Computed values

At the GFN1-xTB (tight binding) level, Al2AsP (space group P-4m2) shows a volume of 21.4 Å³ per atom.

According to PBEsol, the (001) surface plane of Sr2AuC (space group Cmcm) (5.0 Å slab) has a surface energy of 0.57 J/m².

At the HSE06 level, a free-standing 2D crystal of WMoSe3Te shows a calculated band gap of 1.75 eV.

At the HSE03 level, a free-standing 2D crystal of Sb2Te3 (space group Pnma) (thickness of 2 layers) shows an ionization energy of 4.79 eV.

At the LAK level, Fe2SnSi (space group P-6m2) (remark: doubtful: it includes the strain energy of another functional's geometry) shows a formation energy of 0.33 eV per atom.

According to SevenNet-l3i5 (machine-learned potential), Ca2TiRuO6 (space group P4/mmm) has a shear modulus (Hill average) of 73.54 GPa, a Young's modulus (Hill average) of 193.8 GPa, an elastic constant C11 of 277.8 GPa, an elastic constant C12 of 149.0 GPa, an elastic constant C13 of 120.7 GPa and an elastic constant C33 of 264.5 GPa.

At the PET-OMat-S+D3(BJ) (machine-learned potential) level, gallium incorporated on the aluminum sublattice (Ga_Al) in layered hexagonal AlN (space group P63/mmc) (1 in every 16 substituted) shows a substitution energy of 2.37 eV.

In experiments on undoped RbF (Fm-3m), the band gap is 10.3 eV. According to r2SCAN0, a neutral fluorine vacancy (V_F) in rock-salt RbF (simulation box of 32 atoms) has a calculated widest gap near the Fermi level of 6.218 eV, a calculated gap between filled and empty levels of 1.710 eV, a net spin moment of the cell of 1 μB and a largest spin moment on one atom of 0.019 μB.